Computed values

formula & symmetry & system & observed & method & remark & result \\
\hline
cubic MgZrIrAl(331) surface & No. 216 & - & - & DFT-r2SCAN & may be polar & surface energy 1.79 J/m2 \\
cubic GeS & No. 198 & - & GeS (Pnma): formation enthalpy -69 kJ/mol (298 K) & DFT-r2SCAN & - & formation energy -0.22 eV/atom \\
tetragonal Ti2Si(112) surface & No. 140 & - & - & DFT-r2SCAN & - & surface energy 2.36 J/m2 \\
tetragonal Zr2PNO5F6 & No. 109 & start: HSE06 & - & derived from G0W0 from HSE06 & - & widening of HSE06's gap by G0W0 3.54 eV \\
triclinic Sc2SnSiSe6 & No. 2 & - & - & r2SCAN+rVV10 & - & density 4.29 g/cm³; energy above competing phases 72 meV/atom; cohesive energy 4.46 eV/atom \\
orthorhombic SrCaAu2As2 & No. 58 & - & - & r2SCAN+rVV10 & - & shear modulus 36 GPa; Young's modulus 92 GPa \\
cubic As4O6(111) surface & - & - & - & DFT-r2SCAN & - & surface energy 0.05 J/m2 \\
orthorhombic YGaMoO6 & No. 33 & - & - & r2SCAN+rVV10 & - & volume 11.3 Å³/atom \\
rhombohedral InWO & No. 166 & - & - & DFT-r2SCAN & - & volume 16.5 Å³/atom \\
Li2Mg6FeGaO8(CO3)2 & Pc & - & - & r2SCAN+U & - & volume 11.0 Å³/atom \\
trigonal Cr5Sn & No. 164 & - & - & DFT-PBEsol & - & shear modulus 95 GPa; Young's modulus 243 GPa \\
V3Co2NiSi3 & Amm2 & - & - & DFT-r2SCAN & - & bulk modulus 192 GPa \\
MnZn2As2 & P-3m1 & double counting: fixed, bands: r2scan, kelvin: 600 & - & r2SCAN+DMFT at 600 K with a fixed double counting, paramagnetic & - & paramagnet's largest lasting local moment along one axis by DMFT 4.42 μB; largest instantaneous local moment along one axis by DMFT 4.47 μB \\
monoclinic BaMnRuH6 & No. 9 & - & - & DFT-r2SCAN & - & lead of parallel spins over the best other order -32.7 meV per magnetic atom \\
orthorhombic Sr3WP4 & No. 61 & - & - & DFT-r2SCAN & - & formation energy -1.01 eV/atom \\
tetragonal KCuMoS4 & No. 82 & - & - & DFT-r2SCAN & - & density 3.10 g/cm³; energy above competing phases 11 meV/atom; cohesive energy 4.01 eV/atom \\
orthorhombic Sr3Au2O4 & No. 59 & - & - & DFT-r2SCAN & - & volume 18.0 Å³/atom \\
hexagonal Sc2TiAl & No. 193 & - & - & DFT-r2SCAN & the magnetic order is undecided & net magnetic moment 0.51 μB/atom \\
NaMnScO3 & R3m & - & - & r2SCAN+U & - & gain of a spin spiral over the lowest collinear order 15.2 meV per magnetic atom; twist of the spin spiral 376 ° per nm; period of the spin spiral 10 Å; angle from collinear of the spiral's nearest spins that turn 60 ° \\
ScTaN2 & P63/mmc & - & - & DFT-r2SCAN & - & volume 10.7 Å³/atom \\
trigonal PbSi6 & No. 164 & - & - & DFT-r2SCAN & - & volume 21.9 Å³/atom \\
orthorhombic ZrNb2C2 & No. 71 & - & - & PBEsol+DMFT at 600 K with a fixed double counting & - & magnetic ions' share of the states at the poorer edge of the gap by DMFT, taken as 0 if there is no gap or a wide band sets it 0.00 % \\
orthorhombic LiCa5CoPd3N2 & No. 25 & double counting: fixed, bands: pbesol, kelvin: 600 & - & PBEsol+DMFT at 600 K with a fixed double counting & - & magnetic ions' share of the states at the poorer edge of the gap by DMFT, taken as 0 if there is no gap or a wide band sets it 0.00 % \\
cubic ScNi3B(211) surface & No. 221 & no spin & - & DFT-r2SCAN & - & surface energy 2.05 J/m2 \\
monoclinic MnGeSi2N5 & No. 11 & - & - & DFT-r2SCAN & - & volume 11.1 Å³/atom \\
Ni3Ti-type HfPt3 & - & - & volume 15.83 Å³/atom (diffraction) & DFT-r2SCAN & - & volume 16.1 Å³/atom \\
monoclinic Sc2PdGe & No. 11 & - & - & DFT-r2SCAN & - & net magnetic moment 0.00 μB/atom \\
VFe3Al4 & I4/mmm & - & - & DFT-r2SCAN & - & net magnetic moment 0.00 μB/atom \\
antiperovskite MgCo3C & - & - & - & DFT-PBEsol & - & net magnetic moment 0.20 μB/atom \\
CuSnP & P4/nmm & - & - & r2SCAN+rVV10 & - & formation energy 0.09 eV/atom \\
orthorhombic Tl3PbNi4O14 & No. 51 & - & - & DFT-r2SCAN & - & density 9.01 g/cm³; energy above competing phases 19 meV/atom; cohesive energy 3.94 eV/atom; states at Fermi level 0.16 per eV per atom \\
cubic Cs8Cu6MnF30 & No. 225 & - & - & r2SCAN+U & - & density 2.01 g/cm³; energy above competing phases 103 meV/atom \\